{"compound": "tetragonal Zr2Sn2SbTe", "space_group": "P4/nmm", "method": "r2SCAN meta-GGA", "volume per atom [Å³/atom]": 24.2}
{"compound": "Ga3F8", "space_group": "I4/mmm", "system": "neutral Ga vacancy", "method": "r2SCAN meta-GGA", "total magnetic moment difference (cell with one vacancy minus perfect cell) [Bohr magnetons]": 1}
{"compound": "tetragonal Pr2NiO4", "space_group": "I4/mmm", "method": "r2SCAN meta-GGA", "D_calc [g/cm^3]": 7.33, "formation energy ΔEcp relative to the most competing phases [meV/atom]": 5}
{"compound": "AgNiO2", "space_group": "Pnma", "method": "r2SCAN meta-GGA", "volume per atom [Å³/atom]": 11.8, "experiment": "AgNiO2 (R-3m): volume = 11.45 Å³/atom (diffraction)"}
{"compound": "tetragonal TaInAl2(110) slab", "space_group": "I4/mmm", "method": "r2SCAN meta-GGA", "surface formation energy [J/m²]": 1.40}
{"compound": "cubic CaLa3N", "space_group": "Pm-3m", "method": "r2SCAN+rVV10", "volume per atom [Å³/atom]": 29.3}
{"compound": "hexagonal lanthanum(III) oxide", "space_group": "P6_3mc", "method": "HSE06 hybrid DFT", "computed direct band gap [eV]": 5.24, "experiment": "La2O3 (C-form, Ia-3): optical gap = 5.6 eV (film, onset of strong absorption, UV absorption edge)"}
{"compound": "orthorhombic HfNiB(112) slab", "space_group": "Pnma", "system": "spin-restricted", "method": "r2SCAN meta-GGA", "surface formation energy [J/m²]": 2.46}
{"compound": "tetragonal HfNi3(114) slab", "space_group": "I4/mmm", "system": "spin-restricted", "method": "r2SCAN meta-GGA", "surface formation energy [J/m²]": 2.47}
{"compound": "orthorhombic zinc silicon nitride(110) slab", "method": "r2SCAN+rVV10", "IP [eV]": 5.07}
{"compound": "tetragonal Ti4AlSb2", "space_group": "I4/mcm", "method": "r2SCAN meta-GGA", "volume per atom [Å³/atom]": 19.5}
{"compound": "CsZn2AlTe4", "space_group": "P3221", "method": "HSE06+D3", "enthalpy of formation [eV atom⁻¹]": -0.64}
{"compound": "trigonal NaNb24C12O8", "space_group": "P-3m1", "method": "r2SCAN meta-GGA", "volume per atom [Å³/atom]": 13.7}
{"compound": "tetragonal BaAl2C2", "space_group": "I4/mmm", "method": "r2SCAN meta-GGA", "enthalpy of formation [eV atom⁻¹]": -0.21}
{"compound": "orthorhombic Cs5SbO5", "space_group": "Pna2_1", "method": "r2SCAN meta-GGA", "enthalpy of formation [eV atom⁻¹]": -1.53}
{"compound": "tetragonal ordered Mg0.2Hg0.8S", "space_group": "I-4", "method": "a fit to the RPA's screening (on r2SCAN's bands)", "range-separation parameter μ [Å⁻¹]": 1.20}
{"compound": "tetragonal Y5Ta2N5", "space_group": "I4/mmm", "method": "r2SCAN meta-GGA", "D_calc [g/cm^3]": 7.83, "formation energy ΔEcp relative to the most competing phases [meV/atom]": 55, "cohesive energy [eV atom⁻¹]": 6.62, "density of states at the Fermi level [per eV per atom]": 0.43}
{"compound": "trigonal NiGa3", "space_group": "P-3m1", "method": "r2SCAN meta-GGA", "D_calc [g/cm^3]": 6.97, "formation energy ΔEcp relative to the most competing phases [meV/atom]": 64, "cohesive energy [eV atom⁻¹]": 3.51, "density of states at the Fermi level [per eV per atom]": 0.37}
{"compound": "monoclinic Bi2Zr6O15", "space_group": "P2_1", "method": "r2SCAN meta-GGA", "weighted surface energy of the Wulff shape [J/m²]": 0.66, "relative area of the most exposed facet family in the Wulff construction [%]": 58, "Wulff shape flatness": 2.81}
{"compound": "tetragonal ThOs2P2(111) slab", "space_group": "P4/nmm", "method": "r2SCAN meta-GGA", "surface formation energy [J/m²]": 1.62}
{"compound": "triclinic Cu2NiTcO4", "space_group": "P-1", "method": "r2SCAN+U", "enthalpy of formation [eV atom⁻¹]": -1.18}
{"compound": "C15b CaMgNi4(110) slab", "method": "r2SCAN meta-GGA", "WF [eV]": 3.55}
{"compound": "orthorhombic Li4Ba2SrBi4(011) slab", "space_group": "Immm", "method": "r2SCAN+rVV10", "surface formation energy [J/m²]": 0.65}
{"compound": "orthorhombic CaSn2O4", "space_group": "Imma", "method": "r2SCAN meta-GGA", "volume per atom [Å³/atom]": 15.4}